Task: estimate the HSE06+D3 result for HfS3 (P21/m) (+5.4% shear strain between [100] and [010]).
Answer: lowest q = 0 optical phonon frequency ν_opt (minus sign if imaginary) 68.92 cm⁻¹

Q: What does GGA-PBEsol give for hexagonal LaCuSb (lanthanum copper antimonide) (P6₃mc) (at the lattice parameters of LaPtSb)?
A: The c-axis electron-phonon resistivity at 300 K is 88.05 μΩ-cm and the electron MFP at 300 K is 1.807 nm.

Q: What does AM05 give for hexagonal Ti₃ZnGa₃Ge₂ (titanium zinc gallium germanide) (P6̄2m) (at the lattice parameters of Sc₃ZnGa₃Ge₂)?
A: The density of states within about 0.2 eV of the Fermi energy is 0.806 states/eV per atom.

Task: estimate the DFT-LDA result for trigonal Cd₃Mg₃SeTe₅ (P3m1).
Answer: volume per atom 32 Å3/atom

Task: estimate the GGA-PBEsol result for tetragonal intermetallic ScZr₂ (I4/mmm).
Answer: volume per atom 22 Å3/atom

Task: estimate the DD-r²SCANH result for orthorhombic ordered Mg₀.₇₅Zn₀.₂₅O (Cmmm) (at a pressure of 2 GPa).
Answer: calculated band gap Eg 6.9 eV

Q: What does MEAM (force field) give for MnCo (Pm-3m) (+1.2% biaxial strain in the (110) plane)?
A: The lowest q = 0 optical phonon frequency ν_opt (minus sign if imaginary) is 211.8 cm⁻¹.

Task: estimate the DFT-LDA result for tetragonal NbAs (niobium arsenide) (I4₁md) (+2% biaxial strain parallel to (110), zero out-of-plane strain).
Answer: E(ε) − E(0) 17.90 meV per atom and mean in-plane stress σ∥ (positive = tensile) 8.133 GPa

Q: What does vdW-DF2 give for NiAs-type TiS?
A: The volume per atom is 16 Å3/atom.
In the lab, it shows a volume of 15.18 Å³/atom (diffraction).

Task: estimate the GGA-PBEsol result for orthorhombic ZnV₂O₆ (zinc vanadium oxide) (Amm2) (+2% biaxial strain parallel to (001), zero out-of-plane strain) (remark: without LO-TO splitting).
Answer: top zone-centre optical mode 1065 cm⁻¹
Experiment gives unstrained ZnV2O6 (C2/m) a highest zone-centre phonon of 914 cm⁻¹ (powder, Raman).

Q: What does r²SCAN give for orthorhombic Hf₂CuB₂ (hafnium copper boride) (Cmmm)?
A: The electron-phonon resistivity at 300 K is 20 μΩ-cm.

Task: estimate the LDA (VWN) result for trigonal PtLaSbO₆ (P312).
Answer: calculated minimum direct energy gap 2.382 eV

Task: estimate the EAM (force field) result for Ag5Cu3 (P4/mmm).
Answer: C44 56.31 GPa, VRH Poisson's ratio 0.382, polycrystalline longitudinal elastic wave velocity vl 3.929 km s⁻¹, vt (polycrystal) 1.719 km s⁻¹ and Debye temperature from elastic constants 233.9 K

Task: estimate the r²SCAN result for monoclinic ordered AlP₀.₅Sb₀.₅ (Cm) (at the lattice parameters of Ga₂PSb).
Answer: lowest q = 0 optical phonon frequency ν_opt (minus sign if imaginary) 59.41 cm⁻¹

Task: estimate the r²SCAN+SOC result for monoclinic CaLaN₄ (calcium lanthanum nitride) (C2) (at the lattice parameters of SrLaN₄).
Answer: calculated band gap Eg 0.0 eV

Task: estimate the PET-OMat-S (machine-learned potential) result for trigonal GaB₂P₂Sb (P3m1) (remark: without LO-TO splitting).
Answer: top zone-centre optical mode 710 cm⁻¹